Calculated properties

Crystal & Symmetry & Case & measured & Method & Atomic volume [Å³/atom] \\
\hline
cubic ZnRhTe & F-43m, no. 216 & +2.4% biaxial strain in the (110) plane & - & r²SCAN & 19 \\
PbSn4S5 & R-3m & +2.4% uniaxial strain along [0001] & - & r²SCAN & 25 \\
orthorhombic LuVAsO & Pmma, no. 51 & - & - & SevenNet-l3i5 (machine-learned potential) & 18 \\
tetragonal MnFeNi6 & P4/mmm, no. 123 & - & - & MACE-MPA-0 (machine-learned potential) & 11 \\
orthorhombic Zr3Ni4Si3Ge & Imm2, no. 44 & - & - & GGA-PBEsol & 14 \\
CsCl-type RhIn & Pm-3m, no. 221 & +0.5% uniaxial strain along [111] & unstrained RhIn (Pm-3m): volume 16.32 Å³/atom (diffraction) & SevenNet-l3i5 (machine-learned potential) & 17 \\
orthorhombic LaY2RhPd2Al3 & Amm2, no. 38 & +3% uniaxial strain along [001] & - & PET-OMat-S (machine-learned potential) & 21 \\
orthorhombic Mg2Zn3Se4Te & Imm2, no. 44 & - & - & GGA-PBEsol & 25 \\
triclinic C13H16Ru & P-1, no. 2 & at 6 GPa & C13H16Ru (P-1) at ambient pressure: volume 8.54 Å³/atom (100 K, diffraction) & optB88-vdW & 7 \\
Cs3ScF6 & Fm-3m & - & - & GGA-PBEsol & 22 \\
orthorhombic InVO4 & Cmcm, no. 63 & at 5 GPa & InVO4 (Cmcm) at ambient pressure: volume 13.53 Å³/atom (diffraction) & mBEEF & 13 \\
monoclinic Ta2MoWSi2C6 & Cm, no. 8 & +2.4% biaxial strain in the (001) plane & - & HISS & 12 \\
CaPdIn6 & P4/mmm & - & - & PET-OMAD-S (machine-learned potential) & 25 \\
Ta2O5 & C2/m & -2.25% biaxial strain in the (010) plane & unstrained Ta2O5 (Pmmm): volume 12.73 Å³/atom (diffraction) & r²SCAN & 17 \\
Ag3Cd2F7 & I4/mmm & at 16 GPa & - & GGA-PBEsol & 13 \\
hexagonal MnFeGe & P6_3/mmc, no. 194 & at 3 GPa & - & OFR2 & 12 \\
orthorhombic MnO3Cl & Cmc2_1, no. 36 & at 6 GPa & - & r2SCAN+D3(BJ) & 14 \\
Hf3VFe4 & P4/mmm & - & - & GGA-PBEsol & 14 \\
tetragonal CeNi2P2 & I4/mmm, no. 139 & - & - & GGA-PBEsol & 14 \\
rhombohedral YbOCl & R-3m, no. 166 & -2% uniaxial strain along [11-20] & - & rev-vdW-DF2 & 18 \\
Ge2Bi2Te5 & Cm & -0.8% biaxial strain in the (100) plane & - & HSE & 33 \\
Pt5S8Se2 & P-3m1 & - & - & r2SCAN+D3(BJ) & 19 \\
In3AlN2As2 & Pmm2 & - & - & GGA-PBEsol & 20 \\
rhombohedral Cd3S2Se & R3m, no. 160 & - & - & DFT-LDA & 25 \\
monoclinic C30H10F6N2O4S2 & P2_1/c, no. 14 & at 2 GPa & C30H10F6N2O4S2 (P21/c) at ambient pressure: volume 11.15 Å³/atom (296 K, diffraction) & MACE-MPA-0+D3(BJ) (machine-learned potential) & 10 \\
tetragonal HgGaSe2 & I4/mcm, no. 140 & at 6 GPa & - & GGA-PBEsol & 21 \\
Cu3AsS4 & Amm2 & - & Cu3AsS4 (Pmn21): volume 18.46 Å³/atom (diffraction) & PET-OMat-S (machine-learned potential) & 19 \\
CdO & Fm-3m & - & volume 12.94 Å³/atom (diffraction) & rev-vdW-DF2 & 13 \\
hexagonal Cu10AlIn & P-62m, no. 189 & - & - & r²SCAN & 12 \\
ScPb2TaO6 & P4/mmm & at 16 GPa & - & GGA-PBEsol & 12 \\
triclinic C8H20Cu2I2N4S4 & P-1, no. 2 & +1.5% biaxial strain in the (010) plane & unstrained C8H20Cu2I2N4S4 (P-1): volume 12.75 Å³/atom (296 K, diffraction) & HSE06+D3 & 13 \\
Fe8Hg & I4/mmm & - & - & GGA-PBEsol & 12 \\